DFT results

Na5Ca2LaN2 (R-3m) by vdW-DF-cx => enthalpy of formation -0.5 eV atom⁻¹
PrBi2 (P21/c) by r2SCAN+rVV10 => enthalpy of formation -0.8 eV atom⁻¹
YN (P63/mmc) by r2SCAN => enthalpy of formation -1.6 eV atom⁻¹; vs measured: YN (Fm-3m): formation enthalpy = -71 kcal/mol (298 K)
KMgAs (P4/nmm) by r2SCAN => enthalpy of formation -0.9 eV atom⁻¹
Cs2Ir2AlAs2Se2 (P-4m2) by r2SCAN => enthalpy of formation -0.9 eV atom⁻¹
Cu3TiTa3O11 (P6322) by r2SCAN+U => enthalpy of formation -2.5 eV atom⁻¹
ZrTaCN (P4/mmm) by r2SCAN => enthalpy of formation -1.2 eV atom⁻¹
LiMgSn (F-43m) by r2SCAN+rVV10 => enthalpy of formation -0.1 eV atom⁻¹
Tb5BS4 (I4/m) by r2SCAN+rVV10 => enthalpy of formation -2.0 eV atom⁻¹
Cs7Cu7O12(O2)2 (P-1) by r2SCAN+U => enthalpy of formation -1.0 eV atom⁻¹
ScNb3O6 (P6_322) by r2SCAN => enthalpy of formation -3.0 eV atom⁻¹
ErCo2B2C (I4/mmm) by r2SCAN => enthalpy of formation -0.4 eV atom⁻¹
ZnWMoN4 (R3m) by r2SCAN => enthalpy of formation -0.4 eV atom⁻¹
HfB2O5 (Fdd2) by r2SCAN => enthalpy of formation -2.8 eV atom⁻¹
LaBiS (P4/nmm) by r2SCAN => enthalpy of formation -1.7 eV atom⁻¹
phosphoryl nitride (PON) (I4_1/a) by r2SCAN => enthalpy of formation -1.3 eV atom⁻¹; vs measured: PON (alloy, I-42d): formation enthalpy = -371.7 kJ/mol (298 K, high-temperature solution calorimetry in sodium molybdate melt)
CaSn2(OH)6 (R-3) by r2SCAN => enthalpy of formation -1.4 eV atom⁻¹
FeBe4 (I4/m) by r2SCAN => enthalpy of formation 0.0 eV atom⁻¹
Ru2TiGe (P63/mmc) by r2SCAN+rVV10 => enthalpy of formation -0.3 eV atom⁻¹
CdZn2InO4 (I-42m) by r2SCAN => enthalpy of formation -1.4 eV atom⁻¹
PbTiO3 (R-3c) by r2SCAN => enthalpy of formation -2.5 eV atom⁻¹; vs measured: PbTiO3 (macedonite, P4mm): formation enthalpy = -1198.7 kJ/mol (298.15 K)
aluminum orthovanadate (AlVO4) (P-1) by r2SCAN+U => enthalpy of formation -2.8 eV atom⁻¹
Tl2Hg2ZnS4 (C2/c) by r2SCAN+rVV10 => enthalpy of formation -0.4 eV atom⁻¹
Na2Sr2(SO4)3 (I2_13) by HSE06 => enthalpy of formation -2.1 eV atom⁻¹